Calculated properties

With GGA-PBEsol, we obtain for SrRhCoAs<sub>2</sub> (space group I-4m2) an atomic volume of 18.4 Å³/atom.

Calculations on ZrVAl<sub>2</sub> (space group P4/mmm) with GGA-PBEsol yield an atomic volume of 16.3 Å³/atom.

Calculations on Pd<sub>2</sub>SiGeS<sub>8</sub> (space group P-1) with PET-OMAD-S+D3(BJ) (machine-learned potential) yield an atomic volume of 17.3 Å³/atom.

With LDA, we obtain for carbon dioxide (CO<sub>2</sub>) (space group P4<sub>2</sub>/mnm) (at 4 GPa) an atomic volume of 10.5 Å³/atom. As measured, CO2 (Pa-3) at ambient pressure has a volume of 14.82 Å³/atom (150 K, diffraction).

With LDA, we obtain for Cs<sub>2</sub>MgH<sub>4</sub> (space group I4/mmm) an atomic volume of 17.6 Å³/atom. Measurements on Cs2MgH4 (Pnma) find a volume of 23.59 Å³/atom (diffraction).

Calculations on LaFeF<sub>6</sub> (space group Fm-3m) ((110) biaxial strain, ε = +1.6%) with HSE yield an atomic volume of 19.7 Å³/atom.

Calculations on In3Ga2As4Sb (space group R3m) (+2% biaxial strain in the (0001) plane) with BEEF-vdW yield an atomic volume of 30.1 Å³/atom.

Calculations on B2 ScZn (space group Pm-3m) with MACE-MPA-0 (machine-learned potential) yield an atomic volume of 18.7 Å³/atom. Experimentally, it has a volume of 18.80 Å³/atom (diffraction).